DFT results

Calculations on BaAs2P (No. 12) with DFT-LDA yield a lowest optical-branch frequency at the BZ center (negative for an imaginary mode) of 54.90 cm⁻¹.
With r2SCAN meta-GGA, we obtain for PdHf4 (No. 139) (remark: without LO-TO splitting) a top zone-centre optical mode of 144 cm⁻¹.
With r2SCAN meta-GGA, we obtain for LaRbSTe (No. 160) (remark: without LO-TO splitting) a top zone-centre optical mode of 203 cm⁻¹.
With DFT-LDA, we obtain for Cd2NiCo (No. 123) a lowest optical-branch frequency at the BZ center (negative for an imaginary mode) of 54.37 cm⁻¹.
Calculations on MoTiSSe3 (No. 156) with HSE06+D3(BJ) yield an E_f of -1.02 eV/atom.
With HSE06 hybrid DFT, we obtain for Ag3SbO4 (P-43n) (remark: without LO-TO splitting) a top zone-centre optical mode of 711 cm⁻¹.
With HSE06 hybrid DFT, we obtain for Mo3HfCN3 (No. 38) a near-Fermi-level density of states (DOS, window half-width ≈ 0.2 eV) of 0.334 states/eV per atom.
With DFT (PBEsol), we obtain for MoNiSi (Imma) (on the lattice of MoNiGa) an intrinsic resistivity at 300 K of 58.9 micro-ohm cm.
With OFR2, we obtain for V3ZrC4 (No. 47) an E_f of -0.59 eV/atom.
With rVV10, we obtain for H4NBr phase III (+0.75% uniaxial strain along [100]) a V/N of 11.1 Å³/atom. Measurements on unstrained H4NBr (P4/nmm) find a volume of 11.70 Å³/atom (diffraction).
Calculations on MoTi3 (No. 71) with PET-OMAD-S (machine-learned potential) yield a bulk modulus B of 120 GPa.
Calculations on LaRuBN (P4/nmm) with r2SCAN meta-GGA yield a V/N of 14.0 Å³/atom.